Computed values

r2SCAN+rVV10 gives IrIn2 (I4/mcm) a calculated energy band gap of 0.0 eV.

HSE03 gives a (110) slab of FePt4Zn (P4/mmm) (5.8 Å film) a calculated energy band gap of 0.0 eV.

HSEsol gives a film with its surfaces parallel to the (100) planes of MnCo4Ni4 (about 11 Å thick (on the ordered crystal's own axes), with Fe for the outermost Ni) a calculated energy band gap of 0.0 eV.

r2SCAN+SOC gives a (100) slab of Ag8Sn3 (C2/m) (9.1 Å film) a calculated energy band gap of 0.0 eV.

HISS gives MgScZnIn (F-43m) a calculated energy band gap of 0.0 eV.

HSE06 hybrid DFT predicts that a film with its surfaces parallel to the (100) planes of PdCu3 (about 7 Å thick, with Cd for the outermost Cu) has a calculated energy band gap of 0.0 eV.

HSE06 hybrid DFT gives LiAg3Bi4Zr2O8Se4 (C222) a calculated energy band gap of 1.5 eV.

DFT-LDA predicts that Nb2Se (P4/nmm) has a calculated energy band gap of 0.0 eV.

HISS predicts that Cd2HgZn2Se5 (R3m) has a calculated energy band gap of 1.4 eV.

HSE12s gives a film with its surfaces parallel to the (10-10) planes of Mg6MnGa2 (about 14 Å thick (on the ordered crystal's own axes)) (remark: not the ground state) a calculated energy band gap of 0.0 eV.

HSE06 hybrid DFT predicts that a (11-20) slab of Zr2Ni3Sn2 (R3m) (4.3 Å film) has a calculated energy band gap of 0.0 eV.

r2SCAN meta-GGA gives Sc2ZrPd3 (P4/mmm) a calculated energy band gap of 0.0 eV.

PBEsol+D3 gives a (001) slab of RbHgSbSe3 (P2_1/c) (4.2 Å film) a calculated energy band gap of 1.1 eV. In the lab, bulk RbHgSbSe3 (P21/c) shows an optical gap of 1.7 eV (roughly, at an unstated temperature, by diffuse reflectance).

HSE06 hybrid DFT predicts that Fe5O8 (C2/m) (remark: doubtful) has a calculated energy band gap of 1.3 eV.

HSE06 hybrid DFT gives a (10-11) film of SiO2 (about 14 Å thick) a calculated energy band gap of 3.9 eV.

HSEsol+SOC gives the (110) surface of Nb5In (P4/mmm) (4.8 Å film) a calculated energy band gap of 0.0 eV.